First-principles data

crystal, symmetry, case, functional, remark, V/N [Å^3/atom], observed
wurtzite Si0.5Ge0.5, -, -, PBEsol, -, 21.2, -
BaSrLaRuO6, R3, -, r2SCAN, not the ground state, 15.3, -
GeSiC, Imm2, +3% uniaxial strain along [100], vdW-DF3-opt2, -, 14.6, -
PbSi2CGe2, P3m1, +3% biaxial strain in the (11-20) plane, HSE06, -, 21.3, -
Zn2SCl2, P-3m1, -, r2SCAN+D3(BJ), -, 19.0, -
TiW5Si4, P4/mmm, -, MACE-MPA-0 (machine-learned potential), -, 14.5, -
NbPt4, I4/m, -, PET-OMAD-S (machine-learned potential), -, 15.3, -
chalcopyrite AISe, -, +1.5% biaxial strain in the (110) plane, PET-OMat-S (machine-learned potential), -, 29.4, unstrained AgInSe2 (I-42d): volume = 27.27 Å³/atom (diffraction)
CsY2TlS4, P-6m2, -, r2SCAN, -, 27.6, -
CsNa2Bi, Fm-3m, -, SOGGA, -, 33.2, -
Nb3Ru2Mo, Amm2, -, r2SCAN, -, 16.1, -
Ti4S3Se3Te2, P3m1, -, rVV10, -, 23.2, -
ZrPt2Ga, P63/mmc, -, PBEsol, -, 16.9, -
AuCd-type MoPt, -, -0.8% biaxial strain in the (010) plane, HSE06, -, 14.7, -
NaLi2AgI4, I-42m, -3% uniaxial strain along [110], r2SCAN+D4, -, 35.3, -
CdZn3SeTe3, R3m, -, N12, -, 28.2, -